Calculated properties

Compound  Space group  Case  Method  Remark  Result  experimental value
chalcopyrite CdGeAs2  I-42d  Ag substituting for Cd, 1 in 10  MACE-MPA-0 (machine-learned potential)  -  substitution energy 0.57 eV  -
orthorhombic AgAu12In3  Amm2  -  r²SCAN  -  cell parameter a 5.769 angstrom; lattice parameter b 9.694 angstrom; c lattice constant 10.38 angstrom  -
cubic F6K2LiNi  Fm-3m  Sr replacing K, 1/6 substitution  HISS  -  total spin magnetic moment of the cell 4 μB; largest on-site spin moment 1.788 μB  -
monoclinic C2N2NiS2  C2/m  Ga replacing Ni, 1/4 substitution  HISS  -  computed energy separation between the highest filled and lowest empty states 1.607 eV; total spin magnetic moment of the cell 5 μB; largest on-site spin moment 1.641 μB  -
Cu5Al2Si  I4/mmm  -  GGA-PBEsol  -  computed E_gap 0.00 eV  -
rock-salt lutetium monosulfide  -  Cl replacing S, 6.25% Cl substitution  GGA-PBEsol  -  cell parameter a 5.312 angstrom; average of the 6 shortest interatomic distances from the doping site 2.786 angstrom; volume change per atom 0.338 %  -
orthorhombic AlGaSe3  Cmc21  -  rev-vdW-DF2  -  volume 23.1 Å3/atom  -
orthorhombic Al2O5Si  Pnnm  -  DFT-LDA  doubtful: it includes the strain energy of another functional's geometry  formation energy from the elements -3.36 eV per atom  formation enthalpy = -2592 kJ/mol (andalusite, 298.15 K)
tetragonal Co3Ga4Mn  P4/mmm  -  HSEsol  -  total magnetic moment per atom 0.65 μB/atom  -
hexagonal CuGeU  P-6m2  (11-20) face, 6.1 Å thick film  r²SCAN  -  mean density of states in a window of roughly ±0.2 eV centred on E_F 0.822 states/eV per atom; spin polarization around the Fermi energy 44.56 %; largest on-site spin moment 2.654 μB  -
trigonal Hf2SSe5Ta  P3m1  neutral vacant Se site (site 5 of 5), supercell size: 36 atoms  r²SCAN+D3(BJ)-ATM  -  mean density of states in a window of roughly ±0.4 eV centred on E_F 0.358 states/eV per atom  -
triclinic CdHg2Te5Zn2  P1  Sn replacing Zn (site 2 of 2), 1/6 substitution  SevenNet-l3i5 (machine-learned potential)  -  substitution energy 0.73 eV  -
hexagonal FHLa2Se2  P-6m2  neutral vacant La site (next to 3 F), supercell size: 24 atoms  M06-SX  doubtful  total spin magnetic moment of the cell 3 μB; largest on-site spin moment 0.271 μB  -
orthorhombic As4In5P  Imm2  (100) face, 8.5 Å thick film  PET-MAD-S 1.6 (machine-learned potential)  -  specific surface energy 0.59 J m⁻²  -
monoclinic Ca3P3S2TeY3  Cm  -  r²SCAN  doubtful  effective mass of electrons 0.33 m_e  -
monoclinic Mo3Ti4  C2/m  (110) face, 8.0 Å thick film  r²SCAN  -  mean density of states in a window of roughly ±0.2 eV centred on E_F 1.160 states/eV per atom  -
orthorhombic strontium tin oxide  Pnma  -  HSE  -  computed largest spacing between adjacent energy levels near the Fermi level 3.545 eV; computed energy separation between the highest filled and lowest empty states 3.545 eV  band gap = 4.0 eV (approximate value)
orthorhombic HgMgTe2  Pmn21  Cd replacing Hg, 1/8 substitution  r²SCAN+rVV10  -  substitution energy -0.74 eV  -
Heusler TiNi2Ga  Fm-3m  -  GGA-PBEsol  -  volume 12.3 Å3/atom  volume = 12.71 Å³/atom (diffraction)
tetragonal Rh4SbSn3Sr2  P-4m2  neutral vacant Rh site (site 1 of 3), vs. pure elements, 30 atoms/cell  HSE  doubtful: it includes the strain energy of another functional's geometry  energy of formation 1.33 eV  -
cubic Cl6KV  F-43m  -  DFT-LDA  doubtful  effective mass of electrons 2.03 m_e  -
triclinic In2Mg3Sn3  P-1  Bi replacing Sn (next to 4 In, 6 Mg and 2 Sn), 1/12 substitution  HSE  doubtful: the cells may differ in a second way, such as a distortion that only some of them made, so their differences needn't come from the stated change  substitution energy -0.04 eV  -
hexagonal zirconium(II) oxide  -  In replacing Zr (6-fold site), 1/18 substitution  r²SCAN  -  mean density of states in a window of roughly ±0.4 eV centred on E_F 0.180 states/eV per atom  -
thortveitite-type scandium digermanate  C2/m  (110) face, 15.4 Å thick film  r²SCAN  -  VBM depth below vacuum 7.64 eV  -
HfTi3VN5  Cm  neutral O interstitial, 30-atom cell, from the pure elements  HSE  doubtful: it includes the strain energy of another functional's geometry  energy of formation 1.20 eV  -
rhombohedral Ag2Al7Mg3  R-3m  Sn replacing Al (7-fold site), 1/28 substitution  GGA-PBEsol  -  substitution energy 0.35 eV  -
orthorhombic CGeSi2  Fmm2  (100) face, 7.0 Å thick film  HSE  doubtful: it includes the strain energy of another functional's geometry  specific surface energy 1.17 J m⁻²  -
tetragonal Ba3O6Sc2  I4/mmm  -  r²SCAN  -  computed E_gap 2.40 eV  -
monoclinic CaPbSSn2Te3  C2/m  -  HSE  doubtful: it includes the strain energy of another functional's geometry  CaPbSn2Te4–CaPbSn2S4 mixing energy (Imma endmembers as reference) 61.16 meV atom⁻¹  -
MgAl2O4  Cmcm  Zr substituting for Mg, 1 in 6  r²SCAN  doubtful  total spin magnetic moment of the cell 0.000 μB; largest on-site spin moment 0.042 μB  -
K2HfH4F2  Amm2  -  r²SCAN  -  ρ 4.387 g cm⁻³; average nearest-neighbor distance 2.155 angstrom; cell parameter a 3.270 angstrom; lattice parameter b 11.07 angstrom; c lattice constant 6.247 angstrom; mean nearest-neighbor distance d_NN(H) 2.012 angstrom  -
tetragonal AsCuOTh  P4/nmm  (100) face, 3.9 Å thick film  r²SCAN  -  average nearest-neighbor distance 2.355 angstrom; extent of the slab's atomic coordinates along the surface normal 2.848 angstrom; shortest interatomic distance d_min 2.286 angstrom  -